Within r2SCAN, CuSi2P3 (space group #9) is found to have a theoretical minimum direct band gap of 0.52 eV.
FeSr2SbO6 (space group #12) was studied in HSE06, where its theoretical minimum direct band gap equals 3.52 eV.
actinium mononitride (AcN) (space group #186) was studied in HSE06, where its theoretical minimum direct band gap equals 1.51 eV.
Within HSE06, Rb2MgZnF6 (space group Fm-3m) is found to have a theoretical minimum direct band gap of 8.25 eV and a theoretical SOC-corrected band gap of 8.24 eV.
Cs2K2OCl2 (space group I4/mmm) was studied in HSE06, where its theoretical minimum direct band gap equals 2.53 eV.
Bi3In5O12 (bismuth indium oxide) (space group #230) was studied in HSE06, where its theoretical minimum direct band gap equals 3.76 eV, its theoretical SOC-corrected band gap equals 3.26 eV, its mass density equals 8.01 g/cc and its energy relative to competing phases equals 122 meV per atom.
Within HSE06, Sr2Al2SiO7 (space group P21) is found to have a theoretical minimum direct band gap of 6.18 eV and a theoretical SOC-corrected band gap of 5.98 eV. As measured, Sr2Al2SiO7 (tetragonal, P-421m) has an optical gap of 5.72 eV (powder, host absorption edge, undoped, diffuse reflectance).
olivine-type cadmium orthogermanate (space group #62) was studied in HSE06, where its theoretical minimum direct band gap equals 2.81 eV.
Within HSE06, RbPt2S3 (rubidium platinum sulfide) (space group #166) is found to have a theoretical minimum direct band gap of 2.17 eV and a theoretical SOC-corrected band gap of 2.07 eV.
Within HSE06, CuMo2O7 (copper molybdenum oxide) (space group #13) is found to have a theoretical minimum direct band gap of 3.59 eV.
Sr5Ta4O15 (strontium tantalum oxide) (space group #164) was studied in HSE06, where its theoretical minimum direct band gap equals 4.61 eV, its theoretical SOC-corrected band gap equals 4.47 eV, its mass density equals 7.27 g/cc and its energy relative to competing phases equals 15 meV per atom. Experiment gives Sr5Ta4O15 (P-3m1) a band gap of 4.75 eV (powder) and a band gap of 4.75 eV (hexagonal, powder).
orthorhombic barium lead oxide was studied in HSE06, where its theoretical minimum direct band gap equals 0.53 eV and its theoretical SOC-corrected band gap equals 0.51 eV.
PbIn2S4 (space group Pnma) was studied in HSE06, where its theoretical minimum direct band gap equals 2.43 eV and its theoretical SOC-corrected band gap equals 2.00 eV.
Within r²SCAN+rVV10, Hf2N2S (space group #164) is found to have a theoretical minimum direct band gap of 2.31 eV.
AgZn2InO4 (silver zinc indium oxide) (space group #121) was studied in HSE06, where its theoretical minimum direct band gap equals 1.17 eV and its theoretical SOC-corrected band gap equals 1.12 eV.
Mg3TeO6 (space group R-3) was studied in HSE06, where its theoretical minimum direct band gap equals 5.47 eV and its theoretical SOC-corrected band gap equals 5.23 eV.
ferroelectric lithium metaniobate (space group #161) was studied in HSE06, where its theoretical minimum direct band gap equals 5.10 eV. Experimentally, it has a smallest direct gap of 4.3 eV (single crystal, 298 K, direct transition).
Within HSE06, PbBi4S7 (lead bismuth sulfide) (space group #8) is found to have a theoretical minimum direct band gap of 1.49 eV.
Within HSE06, Ag2HgSnSe2S2 (space group C2) is found to have a theoretical minimum direct band gap of 0.72 eV and a theoretical SOC-corrected band gap of 0.69 eV.
Within HSE06, arsenopyrite (iron arsenide sulfide) is found to have a theoretical minimum direct band gap of 1.67 eV. Experimentally, it has a band gap of 0.78 eV.
Hg2SiTe4 (space group #82) was studied in r²SCAN+rVV10, where its theoretical minimum direct band gap equals 0.89 eV.
CdCu2SiTe2S2 (space group #5) was studied in HSE06, where its theoretical minimum direct band gap equals 1.66 eV and its theoretical SOC-corrected band gap equals 1.59 eV.
BiTa3O9 (bismuth tantalum oxide) (space group #11) was studied in HSE06, where its theoretical minimum direct band gap equals 4.29 eV.
zircon-type thulium orthovanadate was studied in HSE06 (remark: 4f levels left out), where its theoretical minimum direct band gap equals 4.47 eV and its theoretical SOC-corrected band gap equals 4.46 eV. Experimentally, TmVO4 (I41/amd) has a band gap of 3.7 eV (optical measurement).